Computed values

ordered Ge₀.₆₂₅Si₀.₃₇₅ (space group Cm) by SevenNet-0 (machine-learned potential) -> average volume per atom 22.4 A^3/atom
calcium titanium zirconium oxide (Ca₂TiZrO₆) (space group P4/mmm), under 4 GPa pressure by r²SCAN -> electron band mass 0.62 m_e
ordered Mg₀.₇₅Zn₀.₂₅O (space group Cmmm), under biaxial strain of -1% in the (001) plane by MACE-MPA-0 (machine-learned potential) -> average volume per atom 9.6 A^3/atom
zirconium tin telluride (ZrSnTe₄) (space group P-3m1) by vdW-DF-C09 -> stiffness matrix element C33 48.18 GPa, stiffness matrix element C44 5.98 GPa
AlB₂As₃ (space group P-3m1) by r2SCAN+D3(BJ) -> average volume per atom 16.6 A^3/atom
vanadium rhenium sulfide (VReS₄) (space group P-3m1), under biaxial strain of +1.5% in the (0001) plane by optB88-vdW -> density of electronic states g(E) within roughly 0.4 eV on either side of the Fermi level 0.680 states/eV per atom, spin polarization near EF -8.25 %, maximum atom-resolved spin moment 0.665 μB
dicalcium ruthenate (space group Cmce), under biaxial strain of -1% in the (001) plane by r²SCAN -> average volume per atom 12.4 A^3/atom [lab value: unstrained Ca2RuO4 (Pbca): volume = 12.69 Å³/atom (diffraction)]
MoReSe4 (space group P-6m2) by rev-vdW-DF2 -> lattice parameter along the a axis 3.306 angstrom, c lattice constant 12.85 angstrom, crystal density 8.161 g cm⁻³, nearest-neighbor distance averaged over all atoms 2.537 angstrom
white tin (tin), under biaxial strain of +1% in the (001) plane by GFN1-xTB (tight binding) -> average volume per atom 22.6 A^3/atom [lab value: unstrained Sn (I41/amd): volume = 27.06 Å³/atom (298 K, diffraction)]
B2 CoFe, under biaxial strain of -2.4% in the (001) plane by GGA-PBE -> density of electronic states g(E) within roughly 0.2 eV on either side of the Fermi level 0.742 states/eV per atom, Fermi velocity averaged over the Fermi surface 3.763 10⁵ m/s, spin polarization near EF -59.91 %, maximum atom-resolved spin moment 2.713 μB [lab value: unstrained CoFe (Pm-3m): ordered moment = 2.9 μB (for Fe)]
BiBa2NbO6 (space group P4/mmm) by GGA-PBEsol -> computed band gap 0.00 eV [lab value: BiBa2NbO6 (double perovskite, R-3): band gap = 2.8 eV (film, 300 K, UV-vis-NIR absorption)]
Mn3CuAs2 (space group P4mm), +1.2% uniaxial strain along [110] by GGA-PBEsol -> average volume per atom 13.4 A^3/atom
vanadium nitride (space group P6₃mc) by MACE-MPA-0 (machine-learned potential) (remark: doubtful: it relaxed to a cell whose proportions differ from the given one's by over 8%) -> total energy with respect to the NaCl-type structure 126.8 meV atom⁻¹
barium hafnium zirconium oxide (Ba₂HfZrO₆) (space group P4/mmm), under 1.5 GPa pressure by vdW-DF -> computed band gap 3.39 eV
lanthanum yttrium oxide (La₃YO₆) (space group Cm) by GGA-PBE (remark: doubtful: it includes the strain energy of another functional's geometry) -> ΔEf -3.32 eV per atom
InSc3N4 (space group P-6m2), +0.75% shear strain between [11-20] and [0001] by MACE-MPA-0 (machine-learned potential) -> strain-induced change in total energy 0.253 meV atom⁻¹, shear stress component 0.784 GPa
A15 tantalum by revPBE -> average volume per atom 18.9 A^3/atom [lab value: Ta (P-421m): volume = 18.34 Å³/atom (diffraction)]
rock-salt lithium hydride by GGA-PBEsol -> average volume per atom 7.8 A^3/atom [lab value: volume = 8.16 Å³/atom (diffraction)]
Al₆Te₂Se₃S (space group Cm) by PBE+D3(BJ) -> ΔEf -0.55 eV per atom
Ni₃Cu₃Sn₂ intermetallic (space group R3m), under 3 GPa pressure by WC -> density of electronic states g(E) within roughly 0.2 eV on either side of the Fermi level 0.452 states/eV per atom
strontium iodide (space group Fm-3m), under biaxial strain of +1.5% in the (001) plane by PBE+D3(BJ) -> computed band gap 3.03 eV
WSSe, two-dimensional (2D) nanosheet by HSE (remark: doubtful) -> ionisation energy 6.17 eV
vanadium niobium oxide (VNbO₄) (space group Cmmm), under biaxial strain of -1% in the (010) plane by GGA-PBEsol -> lattice parameter along the a axis 6.503 angstrom, unit-cell parameter b 6.692 angstrom, c lattice constant 2.925 angstrom, crystal density 5.424 g cm⁻³, nearest-neighbor distance averaged over all atoms 1.957 angstrom, d_min(O–first shell) 1.940 angstrom
manganese silver nitride (Mn₃AgN) (space group P-4m2) by PET-OMat-S (machine-learned potential) (remark: doubtful) -> ΔEf -0.14 eV per atom
zirconium nitride (space group Fm-3m), in the unit cell of TiN by RPBE -> bulk modulus 584 GPa [lab value: unstrained ZrN (cubic rocksalt, Fm-3m): bulk modulus = 249 GPa]
ZrNbN2 (space group R-3m) by r²SCAN -> crystal density 7.750 g cm⁻³, nearest-neighbor distance averaged over all atoms 2.245 angstrom, lattice parameter along the a axis 3.187 angstrom, c lattice constant 15.51 angstrom, average distance from the Nb site to its 6 nearest neighbors 2.242 angstrom
NiCo₂Ag intermetallic (space group P4/mmm) by PET-OMat-S (machine-learned potential) -> average volume per atom 12.6 A^3/atom
Ge₂HfSiN₄O₂ (space group P1), uniaxially strained by +2% along [010] by GLLB-SC -> computed band gap 4.66 eV
Ga2SeTe2, sheet, on the lattice of Sb2SeTe2 by GGA-PBEsol (remark: doubtful) -> work function Φ 5.81 eV
α-cesium lead triiodide (space group Pm-3m) by r²SCAN -> crystal density 4.677 g cm⁻³, nearest-neighbor distance averaged over all atoms 3.437 angstrom, lattice parameter along the a axis 6.349 angstrom, average distance from the I site to its 2 nearest neighbors 3.174 angstrom [lab value: a = 6.289 Å (cubic perovskite)]
fluoroperovskite TlCaF₃ by GGA-PBEsol -> average volume per atom 17.4 A^3/atom
strontium silver silicide (SrAg₂Si₂) (space group I4/mmm), under biaxial strain of +3% in the (001) plane by r²SCAN -> average volume per atom 20.9 A^3/atom [lab value: unstrained SrAg2Si2 (I4/mmm): volume = 20.11 Å³/atom (diffraction)]